DFT results

1. BaCaSbBr (R3̄m): PET-OMat-S (machine-learned potential) bulk elastic modulus 26 GPa
2. Pd₅PtSn₂ (I4/mmm): SevenNet-0 (machine-learned potential) bulk elastic modulus 152 GPa
3. Zr₂GaN (R3m): PBEsol bulk elastic modulus 154 GPa
4. MnNiCu2 (I4/mmm): PBEsol bulk elastic modulus 171 GPa
5. Y₃TaN₄ (Cmmm): PET-OMAD-S (machine-learned potential) bulk elastic modulus 198 GPa
6. Sc₆Pd₃Li₂Ag (Immm): SevenNet-0 (machine-learned potential) bulk elastic modulus 71 GPa
7. La₂Ni₃Ge (R3̄m): PET-OMat-S (machine-learned potential) bulk elastic modulus 88 GPa
8. Sr2ScLaIr (P4/mmm): PBEsol bulk elastic modulus 38 GPa
9. CaGa₂S₂Se₂ (Cccm): HSE12 bulk elastic modulus 39 GPa
10. La₅NaS₈ (I4̄): PBEsol bulk elastic modulus 73 GPa
11. Hf₃TiS₈ (C2/m): PBEsol bulk elastic modulus 68 GPa
12. Ta₄Ni₃ (P6/mmm): PBEsol bulk elastic modulus 229 GPa
13. Mg₂La₂Ag₂SiGe₃ (C2): SevenNet-0 (machine-learned potential) bulk elastic modulus 69 GPa
14. MgHfSe3 (R-3): PBEsol bulk elastic modulus 65 GPa
15. LiIrTe₂ (P3̄m1): SevenNet-l3i5 (machine-learned potential) bulk elastic modulus 39 GPa
16. SrCaRh2Ge2 (P4mm): PET-OMat-S (machine-learned potential) bulk elastic modulus 47 GPa
17. PtPd₅ (Cmmm): SevenNet-l3i5 (machine-learned potential) bulk elastic modulus 184 GPa
18. Sc₄Co (I4/m): MACE-MPA-0 (machine-learned potential) bulk elastic modulus 56 GPa
19. AuGa₄AlSb₆ (P3m1): PET-OMAD-S (machine-learned potential) bulk elastic modulus 50 GPa
20. Mn₄RhAu₃ (I4/mmm): r2SCAN (remark: not the ground state; doubtful: it relaxed to a cell whose proportions differ from the given one's by over 8%) bulk elastic modulus 132 GPa
21. MgZrCu (P4/nmm): PBEsol bulk elastic modulus 72 GPa
22. Ca₃AlGaAs₄ (C2): PBEsol bulk elastic modulus 52 GPa
23. CuIn₃N₂S₂ (P4̄m2): HSE06 bulk elastic modulus 100 GPa
24. CdNi₂Ga (P4/mmm): SevenNet-l3i5 (machine-learned potential) bulk elastic modulus 133 GPa
25. B20 NiSi (P2₁3): r2SCAN bulk elastic modulus 203 GPa [lab value: bulk modulus = 161 GPa (powder, diamond anvil cell XRD at room temperature)]
26. VTaRh₆ (P4/mmm): PET-MAD-S 1.6 (machine-learned potential) bulk elastic modulus 236 GPa
27. Rb₂Mg₂AsBi (P4mm): PBEsol bulk elastic modulus 22 GPa
28. Zr₅Ru (Cmmm): PBEsol bulk elastic modulus 112 GPa
29. B₄PAsSb₂ (Pmm2): PBEsol bulk elastic modulus 126 GPa
30. BeMg₃TeS₃ (R3m): GAM bulk elastic modulus 53 GPa
31. Na₄Ni₅Pd (Cm): PBEsol bulk elastic modulus 58 GPa
32. FrRbTiCl6 (F-43m): HSE06 bulk elastic modulus 9 GPa